DFT results

Calculations on the (111) surface plane of Fe7PtN2 (Fm-3m, cubic) with r2SCAN yield a specific surface energy of 2.05 J/m2. Calculations on AgMgGaTe3 (Cm) with strained cells' stresses (r2SCAN+rVV10) yield a longitudinal modulus used as AMSET input of 63 GPa. With perturbation theory for the Raman spectrum (r2SCAN, on rev-vdW-DF2's modes), we obtain for HoSeF (Pnma) an integrated intensity of the strongest Raman mode normalized to the total spectral area of 26 %. Calculations on Y7Cu3Te12 (P1, triclinic) with strained cells' levels (r2SCAN, without spin-orbit coupling) yield a CBM deformation potential E_def of 2.2 eV. Calculations on GaSiO3 (P-31m, trigonal) (temperature: 300, grain: 20) with Boltzmann equation in PET-MAD, on a structure that the potential relaxed and DFT didn't yield an average lattice thermal conductivity at 300 K for a grain size of 20 nm (BTE, machine-learning potential) of 5.54 W m⁻¹ K⁻¹. Calculations on YPt2In (P63/mmc, hexagonal) with r2SCAN yield a ratio of the second-largest to the largest principal plasma energy of 1, a solar absorptance of a flat surface of 40 %, a T_vis (daylight, 10 nm thick film) of 34 %, a plasmonic quality factor −ε1/ε2 at 350 nm of 0.06, a reflectance (350 nm) of 44 % and a difference in reflectivity between polarization directions at a wavelength of 350 nm of 5 points. Calculations on GeSb2O5 (Pnma, orthorhombic) with r2SCAN+rVV10 yield a crystal density of 6.13 g/cm^3, an energy above the convex hull of competing phases of 126 meV atom⁻¹ and an atomisation energy per atom of 4.48 eV per atom. Calculations on Sr2Bi2O2S3 (C2/m) with r2SCAN yield a magnetic moment of 0.00 Bohr magnetons per atom. With HSE06, we obtain for BaBe3O4 (P-62c, hexagonal) a mean atomic volume of 10.7 Å3/atom. Calculations on chalcopyrite CdGeP2 (I-42d, tetragonal) with r2SCAN, at 300 K with vibrations yield a r2SCAN volume at 300 K including vibrational effects of 22.63 Å3/atom. In the lab, it shows a volume of 22.15 Å³/atom (diffraction). Calculations on the (10-12) surface plane of HfTiAl (P63/mmc, hexagonal) with r2SCAN yield a workfunction of 3.97 eV. With Boltzmann equation in the hybrid HSE06, we obtain for Ca3Al3NbSi2O14 (P321, trigonal) a wave-like tunneling fraction of κL at 300 K from the Boltzmann transport equation with HSE06 of 49.12 %, a max/min LTC anisotropy at 300 K (DFT-HSE06 + BTE) of 1.15, a lattice thermal conductivity along the least conductive direction at 300 K (BTE, HSE06) of 1.65 W m⁻¹ K⁻¹, a mean phonon Γ/ω (HSE06, 300 K) of 4.7 % and a direction-averaged lattice thermal conductivity κ_lat at 300 K from the HSE06 phonon BTE of 1.73 W m⁻¹ K⁻¹. With r2SCAN, we obtain for Li2Cd5O5 (Amm2, orthorhombic) a crystal density of 6.06 g/cm^3, an energy above the convex hull of competing phases of 72 meV atom⁻¹, an atomisation energy per atom of 3.15 eV per atom and an electronic density of states at the Fermi level N(EF) of 0.05 per eV per atom. Calculations on stannite-type Cu2HgSiTe4 with r2SCAN yield a calculated E_gap of 0.29 eV. With r2SCAN, we obtain for SrSn3S4 (Pm) a calculated Kane energy parameter of the lowest vertical band-to-band transition of 1.76 eV. With r2SCAN, we obtain for the (001) surface of ScHf2Sb (I-4) a workfunction of 3.68 eV. Calculations on AgInTeSe (I212121, orthorhombic) with HSE06 yield a calculated smallest direct band-gap energy Eg,dir of 0.95 eV and a calculated electronic band gap Eg with SOC included of 0.77 eV. Calculations on Ti2AlGe3 (Amm2, orthorhombic) with r2SCAN yield a ρ(300 K) for 8 nm × 8 nm wire (r2SCAN, SOC-corrected where applicable) of 30.0 micro-ohm cm, a τ_Drude (300 K, r2SCAN, SOC-corrected where applicable) of 21.2 fs, a phonon-limited resistivity at 77 K from the Ziman formula (r2SCAN, including any spin-orbit correction) of 2.54 micro-ohm cm, an unscreened free-carrier plasma energy (r2SCAN meta-GGA, any SOC correction included) of 3.15 eV, a relative increase in electron-phonon resistivity with temperature at 300 K in r²SCAN (spin-orbit correction included, if any) of 0.389 % per K and an electrical resistivity anisotropy ratio (max/min) of 2.88. Calculations on Be4Te3Se (P-4m2, tetragonal) with DD-RSH-CAM with spin-orbit coupling yield a calculated E_gap of 2.59 eV. With r2SCAN+rVV10, we obtain for the (010) surface plane of BiNbO4 (Pbcn, orthorhombic) a specific surface energy of 0.60 J/m2. With r2SCAN, we obtain for the (301) surface plane of Sc4Ni4Ge7 (I4/mmm, tetragonal) (spin-restricted) a specific surface energy of 1.37 J/m2. Calculations on Cu2In2TeS3 (C2) (temperature: 300, mass of: Te, mass: 79.0) with Boltzmann equation in r2SCAN, with Te's mass set to 79 yield a relative coherence contribution to the lattice thermal conductivity at 300 K (BTE, r2SCAN, one element's mass changed) of 1.61 %, a four-phonon scattering fraction for heat-carrying modes at 300 K from the Boltzmann transport equation with r2SCAN and an altered atomic mass for one element of 17.0 %, a phonon MFP at 50% κL accumulation at 300 K from the r2SCAN BTE with the atomic mass of one element modified of 222.1 nm, a κL along a at 300 K (BTE, r2SCAN, one element's mass modified) of 7.02 W m⁻¹ K⁻¹, a b-axis lattice thermal conductivity at 300 K (BTE, r2SCAN) with the atomic mass of one element changed of 6.55 W m⁻¹ K⁻¹ and a lattice thermal conductivity along the c axis at 300 K (BTE, r2SCAN, one element's mass modified) of 7.19 W m⁻¹ K⁻¹. Calculations on InGaN2 (I-42d, tetragonal) with r2SCAN yield a crystal density of 6.62 g/cm^3, an energy above the convex hull of competing phases of 33 meV atom⁻¹ and an atomisation energy per atom of 4.05 eV per atom. Calculations on hexagonal perovskite Ba5Ta4O15 with HSE06 yield an E_form of -3.12 eV per atom. With r2SCAN, we obtain for FeRh4Si2 (R-3m, rhombohedral) an energy above the convex hull of competing phases of -1 meV atom⁻¹. With r2SCAN, we obtain for Zr4NiZn (I422, tetragonal) a magnetic moment of 0.00 Bohr magnetons per atom. Calculations on ZnSiSb2 (I-42d) (temperature: 300, mass of: Zn, mass: 112.4) with Boltzmann equation in r2SCAN+rVV10, with Zn's mass set to 112.4 yield a relative coherence contribution to the lattice thermal conductivity at 300 K (BTE, r2SCAN, one element's mass changed) of 1.01 %, a four-phonon scattering fraction for heat-carrying modes at 300 K from the Boltzmann transport equation with r2SCAN and an altered atomic mass for one element of 12.2 %, a phonon MFP at 50% κL accumulation at 300 K from the r2SCAN BTE with the atomic mass of one element modified of 278.5 nm, a κL along a at 300 K (BTE, r2SCAN, one element's mass modified) of 12.55 W m⁻¹ K⁻¹, a b-axis lattice thermal conductivity at 300 K (BTE, r2SCAN) with the atomic mass of one element changed of 12.55 W m⁻¹ K⁻¹ and a lattice thermal conductivity along the c axis at 300 K (BTE, r2SCAN, one element's mass modified) of 11.71 W m⁻¹ K⁻¹. Calculations on Zn4BeS5 (I-4, tetragonal) (temperature: 300) with Boltzmann equation in r2SCAN yield a r²SCAN-calculated mean κph at 300 K of 18.0 W m⁻¹ K⁻¹, a lowest directional κL at 300 K (r2SCAN, phonon BTE) of 17.22 W m⁻¹ K⁻¹, a ratio of maximum to minimum directional lattice thermal conductivity at 300 K from the Boltzmann transport equation with the r2SCAN functional of 1.06, an average frequency-normalised phonon linewidth at 300 K (Boltzmann transport, r2SCAN) of 0.92 % and a wave-like tunneling fraction of the lattice thermal conductivity at 300 K from the Boltzmann transport equation with r2SCAN of 0.61 %. Calculations on MgTi3N4 (Cmmm) with r2SCAN yield a photon-energy span of the hyperbolic band of 0.00 eV, a CIELAB chroma C*ab of 10, a L* value of 50.8, a color coordinate a* of 1, a yellowness (b*) of -10 and a lowest plasma energy ħω_p over all polarisations of 4.97 eV. Calculations on Cu2NiO3 (Pmmn) with r2SCAN+U yield an E_form of -0.92 eV per atom. With r2SCAN, we obtain for Li5Au6Ge (Immm, orthorhombic) a shear elastic modulus of 17 GPa and an E-modulus of 46 GPa. With r2SCAN+rVV10, we obtain for Rb2Sb4S7 (P-1, triclinic) a crystal density of 3.72 g/cm^3, an energy above the convex hull of competing phases of 14 meV atom⁻¹ and an atomisation energy per atom of 3.30 eV per atom.